Computed values

Calculations on a V_S^{×} center (4-fold site) in CuSbS2 (space group P-1) (32-site supercell) with HSEsol yield a theoretical largest spacing between adjacent energy levels near the Fermi level of 1.324 eV and a theoretical energy gap between occupied and unoccupied states of 1.324 eV. As measured, undoped CuSbS2 (Pnma) has a band gap of 1.4 eV (powder, diffuse reflectance).
With optB88-vdW, we obtain for an Al_In^{×} center (next to 4 As) in In3AlAs3Sb (space group Pm) (32-site supercell, all Δμ = 0 relative to the elemental phases) (remark: doubtful: it includes the strain energy of another functional's geometry) a formation energy E_f of -0.9 eV.
Calculations on a Ga_Al center in Mg4Pt5Al (space group P4/mmm) (1 out of 4) with GGA-PBEsol yield a ΔE_sub of 0.9 eV.
Calculations on a Nb_Ti center (site 1 of 2) in Ti2VMoC4 (space group R3m) (1 out of 8) with HSE (remark: doubtful: the cell isn't fully relaxed) yield a density of states N(E) averaged over approximately E_F ± 0.4 eV of 0.213 states/eV per atom.
Calculations on a Se_Te center (5-fold site) in TaCoTe2 (space group P21/c) (1 out of 16) with LDA (remark: doubtful: it includes the strain energy of another functional's geometry) yield a ΔE_sub of -0.5 eV.
With rVV10, we obtain for a Ta_Hf^{×} center (next to 2 Se and 4 Te) in Hf2TaSe3Te3 (space group Cm) (27-site supercell) a density of states N(E) averaged over approximately E_F ± 0.4 eV of 0.441 states/eV per atom.
Calculations on the (11-20) facet of HfZrCTe (space group P-3m1) (3.5 Å slab) with r²SCAN yield a density of states N(E) averaged over approximately E_F ± 0.2 eV of 0.779 states/eV per atom.
With sX-LDA, we obtain for Li2BaCaP2 (space group P-3m1) a theoretical band gap of 1.0 eV.